DFT (r2SCAN) predicts that Li3NbO4 in Pmn21 has a compression modulus of 63 GPa.
r²SCAN+rVV10 gives RaI2 in Fm-3m a compression modulus of 22 GPa.
DFT (r2SCAN) gives Rh2Hf2LuSb3 in Imm2 a compression modulus of 115 GPa.
DFT (r2SCAN) gives Ru4LaB4 in P4_2/n a compression modulus of 235 GPa.
DFT (r2SCAN) gives monazite-type bismuth phosphate in P2_1/c a compression modulus of 108 GPa. In experiments on it, the bulk modulus is 101 GPa (monazite-type monoclinic (phase II), 300 K, high-pressure powder XRD).
r²SCAN+rVV10 predicts that ZnCa2N2 in I4/mmm has a compression modulus of 91 GPa.
DFT (r2SCAN) predicts that Ir3DyB2 in P6/mmm has a compression modulus of 266 GPa.
DFT (r2SCAN) predicts that SrNiSi3 in I4mm has a compression modulus of 97 GPa.
r²SCAN+rVV10 predicts that ZnNa2Br4 in Pmn2_1 has a compression modulus of 15 GPa.
DFT (r2SCAN) predicts that hexagonal delafossite CuYO2 has a compression modulus of 128 GPa.
DFT (r2SCAN) gives Be12Pd in I4/mmm a compression modulus of 130 GPa.
r²SCAN+rVV10 predicts that BaSrZnN2 in P4/mmm has a compression modulus of 67 GPa.
DFT (r2SCAN) gives beta-AlLuB4 a compression modulus of 188 GPa.
DFT (r2SCAN) gives VTi2SrNaSiO10 in C2 a compression modulus of 98 GPa.
r²SCAN+rVV10 gives Zn2SrN2 in P-3m1 a compression modulus of 126 GPa.
DFT-PBEsol predicts that GaCuPdRh in F-43m has a compression modulus of 204 GPa.